Q: What does WC give for MgZrPd2 [P63/mmc, hexagonal]?
A: The near-Fermi-level density of states (DOS, window half-width ≈ 0.2 eV) is 0.654 states/eV per atom and the E − E(Fm-3m) is 44.13 meV atom⁻¹.

Q: What does r2SCAN+D3(BJ) give for GaSb2Se [R3m, rhombohedral] (+3.6% [0001]/[11-20] shear strain)?
A: The near-Fermi-level density of states (DOS, window half-width ≈ 0.2 eV) is 0.366 states/eV per atom, the mean carrier speed at the Fermi energy is 5.865 10⁵ m/s, the ΔE vs. the undeformed cell is 0.561 meV atom⁻¹ and the shear stress is 0.224 GPa.

Task: estimate the v2-sregTM result for TiTe3 (titanium tritelluride) [P21/m, monoclinic] (uniaxial strain ∥ [100]: +3%, transverse dimensions constant).
Answer: near-Fermi-level density of states (DOS, window half-width ≈ 0.2 eV) 0.353 states/eV per atom

Q: What does HSE06 give for MgCdHg2Se4 [P4mm, tetragonal]?
A: The near-Fermi-level density of states (DOS, window half-width ≈ 0.2 eV) is 0.204 states/eV per atom.

Q: What does r2SCAN give for Y5Cu4Ga [P4/mmm, tetragonal] (-2.4% uniaxial deformation along [001])?
A: The near-Fermi-level density of states (DOS, window half-width ≈ 0.2 eV) is 0.558 states/eV per atom and the σ (uniaxial, tension positive) is -2.715 GPa.

Task: estimate the r2SCAN result for Ti3Ru2Mg3 [P-62m, hexagonal].
Answer: near-Fermi-level density of states (DOS, window half-width ≈ 0.2 eV) 0.814 states/eV per atom

Task: estimate the AM05 result for MAX-phase V2GaC ((10-10) biaxial strain, ε = +2.4%).
Answer: near-Fermi-level density of states (DOS, window half-width ≈ 0.2 eV) 0.601 states/eV per atom

Q: What does HSE06 give for D019 Ni3In (uniaxial strain ∥ [0001]: -2.4%, transverse dimensions constant) (remark: doubtful: the cell isn't fully relaxed)?
A: The near-Fermi-level density of states (DOS, window half-width ≈ 0.2 eV) is 0.367 states/eV per atom, the spin polarization around the Fermi energy is -24.48 %, the largest on-site spin moment is 0.615 μ_B, the ΔE vs. the undeformed cell is 4.527 meV atom⁻¹ and the σ (uniaxial, tension positive) is -9.773 GPa.

Q: What does PBEsol give for Co2Ag2Ru [I4mm, tetragonal]?
A: The near-Fermi-level density of states (DOS, window half-width ≈ 0.2 eV) is 1.176 states/eV per atom, the spin polarization around the Fermi energy is -40.61 % and the largest on-site spin moment is 1.696 μ_B.

Task: estimate the AM05 result for InAl2N2Sb [P3m1, trigonal].
Answer: near-Fermi-level density of states (DOS, window half-width ≈ 0.2 eV) 0.224 states/eV per atom

Q: What does PBEsol give for NiGaSe2 [P-4m2, tetragonal] (at p = 6 GPa)?
A: The near-Fermi-level density of states (DOS, window half-width ≈ 0.2 eV) is 0.582 states/eV per atom and the mean carrier speed at the Fermi energy is 3.358 10⁵ m/s.

Task: estimate the MS1 result for NpTe [Pm-3m].
Answer: near-Fermi-level density of states (DOS, window half-width ≈ 0.2 eV) 3.010 states/eV per atom, mean carrier speed at the Fermi energy 0.934 10⁵ m/s, spin polarization around the Fermi energy 95.69 % and largest on-site spin moment 4.411 μ_B

Q: What does PBEsol give for Ba3BiO [Pm-3m, cubic] (+2% equibiaxial strain in (111), other strain components zero)?
A: The near-Fermi-level density of states (DOS, window half-width ≈ 0.2 eV) is 0.542 states/eV per atom, the ΔE vs. the undeformed cell is 6.741 meV atom⁻¹ and the average in-plane stress (tensile positive) is 1.773 GPa.

Q: What does r2SCAN give for Fe6Ga2N [P4/mmm, tetragonal] (+2.4% equibiaxial strain in (001), other strain components zero)?
A: The near-Fermi-level density of states (DOS, window half-width ≈ 0.2 eV) is 0.558 states/eV per atom, the spin polarization around the Fermi energy is -59.84 % and the largest on-site spin moment is 2.772 μ_B.

Task: estimate the AM05 result for Hf2SnTe6 [C2/m].
Answer: near-Fermi-level density of states (DOS, window half-width ≈ 0.2 eV) 0.366 states/eV per atom

Task: estimate the BEEF-vdW result for Os2O2BrCl3 [C2, monoclinic].
Answer: near-Fermi-level density of states (DOS, window half-width ≈ 0.2 eV) 0.264 states/eV per atom

Q: What does vdW-DF-cx give for Ba2Cu2AsSbF2 [P4mm, tetragonal]?
A: The near-Fermi-level density of states (DOS, window half-width ≈ 0.2 eV) is 0.362 states/eV per atom.

Task: estimate the optPBE-vdW result for CaIn2Sb [P4/mmm].
Answer: near-Fermi-level density of states (DOS, window half-width ≈ 0.2 eV) 0.418 states/eV per atom

Q: What does HISS give for MoNiAg2Al6 [Amm2, orthorhombic] (at p = 6 GPa)?
A: The near-Fermi-level density of states (DOS, window half-width ≈ 0.2 eV) is 0.163 states/eV per atom.

Experiment gives NiFe (alloy, Fm-3m) an ordered moment of 2.6 μB (for Fe, neutron diffuse scattering).
Task: estimate the r2SCAN result for L10 NiFe [P4/mmm, tetragonal].
Answer: near-Fermi-level density of states (DOS, window half-width ≈ 0.2 eV) 0.552 states/eV per atom, mean carrier speed at the Fermi energy 5.738 10⁵ m/s, spin polarization around the Fermi energy -55.65 % and largest on-site spin moment 3.033 μ_B

Task: estimate the r2SCAN+rVV10 result for Hf3Zr3CoSb2 [P-62m, hexagonal].
Answer: near-Fermi-level density of states (DOS, window half-width ≈ 0.2 eV) 0.666 states/eV per atom

Q: What does rev-vdW-DF2 give for MoZr2Se3Te3 [P3m1]?
A: The near-Fermi-level density of states (DOS, window half-width ≈ 0.2 eV) is 0.324 states/eV per atom.

Q: What does rSCAN give for Pd3Al [I4/mmm, tetragonal]?
A: The near-Fermi-level density of states (DOS, window half-width ≈ 0.2 eV) is 0.422 states/eV per atom and the mean carrier speed at the Fermi energy is 5.865 10⁵ m/s.

Q: What does r2SCAN+rVV10 give for Ni2CuAl3 [P3m1] (on the lattice of Ni2AgAl3)?
A: The near-Fermi-level density of states (DOS, window half-width ≈ 0.2 eV) is 0.455 states/eV per atom.

Task: estimate the r2SCAN+rVV10 result for CMn2 [P-3m1, trigonal].
Answer: near-Fermi-level density of states (DOS, window half-width ≈ 0.2 eV) 0.595 states/eV per atom, mean carrier speed at the Fermi energy 3.596 10⁵ m/s, spin polarization around the Fermi energy -26.87 % and largest on-site spin moment 2.740 μ_B

Q: What does BEEF-vdW give for Sc2GeO2 [I4/mmm, tetragonal]?
A: The near-Fermi-level density of states (DOS, window half-width ≈ 0.2 eV) is 0.290 states/eV per atom.

Q: What does HSE06 give for Nb4TaC5 [I4/m, tetragonal] (with the lattice vectors of Hf4TaC5)?
A: The near-Fermi-level density of states (DOS, window half-width ≈ 0.2 eV) is 0.325 states/eV per atom.

Q: What does r2SCAN+rVV10 give for SnPbAs2 [R3m, rhombohedral]?
A: The near-Fermi-level density of states (DOS, window half-width ≈ 0.2 eV) is 0.418 states/eV per atom, the mean carrier speed at the Fermi energy is 7.882 10⁵ m/s, the shear modulus (VRH average) is 18.64 GPa, the E_Hill is 50.78 GPa, the elastic stiffness coefficient c11 is 97.39 GPa and the elastic stiffness coefficient c12 is 36.65 GPa.

Q: What does HISS give for NbRu4Al3 [Cmmm] (+1.6% biaxial strain in the (100) plane, other dimensions held)?
A: The near-Fermi-level density of states (DOS, window half-width ≈ 0.2 eV) is 0.221 states/eV per atom.

Task: estimate the HSE06 result for La2Er2In2O [I4/mmm] (remark: doubtful: the average over energy may be far from the value at the Fermi level itself, and can even change the other way).
Answer: near-Fermi-level density of states (DOS, window half-width ≈ 0.2 eV) 0.348 states/eV per atom

Q: What does HSE06 give for Li3Ag2Cu [Amm2, orthorhombic] ((001) biaxial strain, ε = -2%)?
A: The near-Fermi-level density of states (DOS, window half-width ≈ 0.2 eV) is 0.267 states/eV per atom.

Q: What does r2SCAN give for NbVRu4Zn2 [P4/mmm, tetragonal] (+0.5% uniaxial deformation along [110])?
A: The near-Fermi-level density of states (DOS, window half-width ≈ 0.2 eV) is 0.574 states/eV per atom, the ΔE vs. the undeformed cell is 0.348 meV atom⁻¹ and the σ (uniaxial, tension positive) is 1.545 GPa.